monoclinic Ba2GeSe4 (P2_1/m) was studied in r²SCAN, where its unit cell dimension a equals 7.103 angstrom, its unit cell dimension b equals 7.138 angstrom and its length of lattice vector c equals 9.203 angstrom. When Ba2GeSe4 (P21/m) is measured, a = 6.996, b = 7.094, c = 9.174 Å (diffraction structure determination, on the paper's own axes).
Within r²SCAN, Cs2BaThS4 (P2/m) is found to have a unit cell dimension a of 7.786 angstrom, a unit cell dimension b of 4.388 angstrom and a length of lattice vector c of 8.463 angstrom.
tetragonal Ta2Pt (I4/mcm) was studied in r²SCAN, where its unit cell dimension a equals 6.396 angstrom and its length of lattice vector c equals 5.163 angstrom.
rhombohedral CsInBr3 (R-3) was studied in GGA-PBEsol, where its unit cell dimension a equals 8.115 angstrom, its length of lattice vector c equals 19.29 angstrom, its ρ equals 4.415 g/cm³, its mean NN distance equals 2.937 angstrom and its closest atom–atom distance equals 2.701 angstrom.